When Sc5YSiSe3S2 (Cm, no. 8) is calculated with r2SCAN meta-GGA, the V/N is 20 Å3/atom.
We ran rev-vdW-DF2 on Bi2Te2S (C2/m, no. 12) and found that its V/N is 32 Å3/atom. As measured, Bi2Te2S (R-3m) has a volume of 32.29 Å³/atom (diffraction).
We ran r2SCAN+D3(BJ) on Sn2S2SeTe (Pm, no. 6) and found that its V/N is 26 Å3/atom.
When In2SrI4 (C2/m, no. 12) is calculated with r2SCAN meta-GGA, the V/N is 44 Å3/atom.
We ran DFT (PBEsol) on Au3SnTa12 (Fm-3, no. 202) and found that its V/N is 18 Å3/atom.
We ran HSE06 hybrid DFT on Ga2AuAg7Sb (Cm, no. 8) and found that its V/N is 18 Å3/atom.
We ran DFT (PBEsol) on Hg3SeTe2 (I-4m2, no. 119) and found that its V/N is 33 Å3/atom.
When Y7Pt2Se2 (Imm2) is calculated with MACE-MPA-0 (machine-learned potential), the V/N is 26 Å3/atom.
We ran vdW-DF on TiRb2Br2Cl4 (I4/mmm, no. 139) and found that its V/N is 32 Å3/atom.
When SrCrO4 (strontium chromate) (I41/a, no. 88) is calculated with MACE-MPA-0 (machine-learned potential), the V/N is 14 Å3/atom. When SrCrO4 (P21/c) is measured, the volume is 14.26 Å³/atom (diffraction).
We ran rVV10 on CuAsF5 (C2/c, no. 15) (remark: not the ground state) and found that its V/N is 14 Å3/atom.
We ran DFT-LDA on In2CuCa (Cmcm, no. 63) and found that its V/N is 21 Å3/atom. When it is measured, the volume is 22.09 Å³/atom (diffraction).
When Au4Cd4Ba3 (Immm, no. 71) is calculated with r2SCAN meta-GGA, the V/N is 27 Å3/atom.
We ran PET-OMat-S (machine-learned potential) on chalcopyrite silver aluminium sulfide (I-42d, no. 122) and found that its V/N is 22 Å3/atom. When it is measured, the volume is 20.80 Å³/atom (diffraction).
When PdCu3 (P63/mmc) is calculated with r2SCAN meta-GGA, the V/N is 12 Å3/atom. When PdCu3 (P4/mmm) is measured, the volume is 12.50 Å³/atom (diffraction).
When L12 titanium trialuminide is calculated with DFT (PBEsol), the V/N is 15 Å3/atom.
We ran MACE-MPA-0 (machine-learned potential) on Co8Nb (Immm, no. 71) and found that its V/N is 12 Å3/atom.
When IrBaSO (P21/m, no. 11) is calculated with MACE-MPA-0 (machine-learned potential) (remark: doubtful: it relaxed to a cell whose proportions differ from the given one's by over 8%), the V/N is 21 Å3/atom.
When V2W2BC3 (Cm) is calculated with r2SCAN meta-GGA, the V/N is 10 Å3/atom.
When Al5PAs4 (Imm2) is calculated with DFT (PBEsol), the V/N is 22 Å3/atom.
When Sc4Rh8TlInAl2 (I4/mmm) is calculated with PET-OMAD-S (machine-learned potential), the V/N is 15 Å3/atom.
We ran SevenNet-l3i5 (machine-learned potential) on CoFe2Mn2 (R3m, no. 160) and found that its V/N is 11 Å3/atom.
When VSrBaO4 (Cmcm, no. 63) is calculated with PET-OMat-S (machine-learned potential), the V/N is 15 Å3/atom.
We ran DFT (PBEsol) on InAu (P63/mmc, no. 194) and found that its V/N is 22 Å3/atom.